Calculated properties

formula  space group  theory  result  lab value
rhombohedral YNaS₂  R-3m, No. 166  GGA-PBEsol  elastic constant C33 69.16 GPa; elastic constant C44 26.75 GPa; Poisson's ratio (Hill average) 0.233; longitudinal speed of sound in a polycrystal 5.255 km/s; transverse speed of sound in a polycrystal 3.102 km/s; elastic Debye temperature 364.8 K  -
hcp Sc  P6₃/mmc, No. 194  GGA-PBEsol  elastic constant C33 105.7 GPa; elastic constant C44 32.57 GPa; Drude plasma energy (mean over directions) 3.935 eV; Drude plasma energy (in the basal plane) 3.218 eV; Drude plasma energy (along c) 5.074 eV; resistivity times mean free path, ρλ (mean over directions) 8.749 10⁻¹⁶ Ω m²  C33 = 107 GPa (hcp, 300 K), C44 = 27.5 GPa (single crystal, 300 K)
hexagonal Nb₂ZrHfN₄  P-6m2, No. 187  r²SCAN  elastic constant C33 600.1 GPa; elastic constant C44 137.0 GPa; Poisson's ratio (Hill average) 0.260; longitudinal speed of sound in a polycrystal 7.409 km/s; transverse speed of sound in a polycrystal 4.218 km/s; elastic Debye temperature 623.8 K  -
TiNbCP  P4/mmm  GGA-PBE  elastic constant C33 433.7 GPa; elastic constant C44 88.00 GPa; Poisson's ratio (Hill average) 0.240; longitudinal speed of sound in a polycrystal 7.979 km/s; transverse speed of sound in a polycrystal 4.668 km/s; elastic Debye temperature 649.2 K  -
rhombohedral MgGeN₂  R-3m, No. 166  GGA-PBEsol  elastic constant C33 432.5 GPa; elastic constant C44 130.7 GPa; Poisson's ratio (Hill average) 0.193; longitudinal speed of sound in a polycrystal 8.556 km/s; transverse speed of sound in a polycrystal 5.275 km/s; elastic Debye temperature 818.9 K  -
tetragonal Zr₃RuN₄  I4/mmm, No. 139  r²SCAN  elastic constant C33 577.8 GPa; elastic constant C44 83.74 GPa; Poisson's ratio (Hill average) 0.313; longitudinal speed of sound in a polycrystal 7.357 km/s; transverse speed of sound in a polycrystal 3.835 km/s; elastic Debye temperature 564.6 K  -
CaAl2Si2-type Cd₂BaAs₂  -  GGA-PBEsol  elastic constant C33 85.36 GPa; elastic constant C44 23.78 GPa; Poisson's ratio (Hill average) 0.268; longitudinal speed of sound in a polycrystal 3.753 km/s; transverse speed of sound in a polycrystal 2.113 km/s; elastic Debye temperature 233.9 K  -
tetragonal Nb₂TaHfC₄  I-4m2, No. 119  r²SCAN  elastic constant C33 676.0 GPa; elastic constant C44 191.7 GPa; Poisson's ratio (Hill average) 0.205; longitudinal speed of sound in a polycrystal 7.472 km/s; transverse speed of sound in a polycrystal 4.553 km/s; elastic Debye temperature 663.7 K  -